Simulation summary

Formula  Space group  Functional  Elastic stiffness constant C44 [GPa]  Voigt-Reuss-Hill Poisson ratio ν_VRH  Polycrystalline longitudinal sound velocity [km s⁻¹]  S-wave velocity of the polycrystalline material [km s⁻¹]  Debye temperature from elastic constants [K]  experimental value
rock-salt ZrN  Fm-3m  vdW-DF-cx  118.8  0.257  8.112  4.640  671.6  C44 = 138 GPa (295 K, neutron scattering), Poisson's ratio = 0.25, Debye temperature = 515 K (B1, calorimetric, computed per mole of metal atoms, not per mole of all atoms, low-temperature specific heat)